Simulation summary

| Crystal | Space group | Case | lab value | Method | Result |
|---|---|---|---|---|---|
| C4 Hf1 Nb1 Ta2 V2 | No. 6 | - | - | GGA-PBE | average volume per atom 12.3 Å3/atom |
| orthorhombic dicalcium silicide | No. 62 | - | band gap 0.9 eV (298 K) | GW (G₀W₀@PBE) | computed bandgap energy 0.61 eV |
| Ag2 I6 Mn1 O18 | No. 143 | - | - | PBE+U | enthalpy of formation -0.86 eV atom⁻¹ |
| As1 In4 P1 Sb2 | No. 82 | - | - | LDA | K_0 55 GPa |
| C1 N2 Nb2 Ta1 | No. 44 | (010) in-plane biaxial strain of +2% | - | PET-OMat-S (machine-learned potential) | average volume per atom 11.6 Å3/atom |
| lambda-Ta2O5 | Pbam | at 10 GPa | Ta2O5 (Amm2) at ambient pressure: band gap 4.0 eV (powder, diffuse reflectance) | HSE06@PBE | computed lowest direct bandgap 4.141 eV |
| Nb1 O8 Ta1 V2 | No. 12 | -1.5% uniaxial deformation along [100] | - | MACE-MPA-0 (machine-learned potential) | ΔE vs. the undeformed cell 0.951 meV atom⁻¹; uniaxial stress (tension positive) -1.707 GPa |
| Be12Ta | I4/mmm | - | - | LDA | density of states within about 0.4 eV of the Fermi energy 0.186 states/eV per atom |
| Co3 Cu3 V2 | No. 12 | -4.5% uniaxial deformation along [001] | - | GGA-PBEsol | average volume per atom 10.9 Å3/atom |
| cubic perovskite strontium titanate | - | - | smallest direct gap 3.75 eV (cubic perovskite, Γ-Γ) | AM05 | computed lowest direct bandgap 2.227 eV |
| Bi1 Na2 Nb1 O6 | No. 148 | - | - | MACE-MPA-0 (machine-learned potential) | K_0 118 GPa |
| Al1 Ga1 O3 | No. 8 | (001) biaxial strain, ε_∥ = -4.5%, ε_⊥ = 0 | - | GGA-PBEsol | harmonic average of the effective mass of holes over crystal directions 2.259 m0; ΔE vs. the undeformed cell 55.95 meV atom⁻¹; mean in-plane normal stress in the tension-positive convention -20.45 GPa |